Computed values

r²SCAN+D4 run on GdPdBi in #216 finished: average volume per atom = 25.1 Å3/atom
rev-vdW-DF2 run on Pb₃(B₃O₇)(NO₃) in #62 finished: average volume per atom = 13.7 Å3/atom; vs experiment: volume 13.46 Å³/atom (293 K, diffraction)
revTPSS run on zinc-blende InP in F-43m finished: average volume per atom = 25.8 Å3/atom; vs experiment: volume 25.03 Å³/atom (diffraction)
RPBE run on NiSO4·H2O in C2/c finished: average volume per atom = 10.5 Å3/atom; vs experiment: volume 9.49 Å³/atom (113 K, diffraction)
revPBE run on anatase TiO2 in I41/amd finished: average volume per atom = 11.9 Å3/atom; vs experiment: volume 11.37 Å³/atom (298 K, diffraction)
r²SCAN0 run on ammonium chloride in #215 finished: average volume per atom = 9.4 Å3/atom
BLYP run on layered perovskite strontium pyroniobate in #36 finished: average volume per atom = 14.8 Å3/atom; vs experiment: volume 13.58 Å³/atom (diffraction)
PBE0 run on CoCO3 in R-3c finished: average volume per atom = 9.4 Å3/atom; vs experiment: volume 9.39 Å³/atom (diffraction)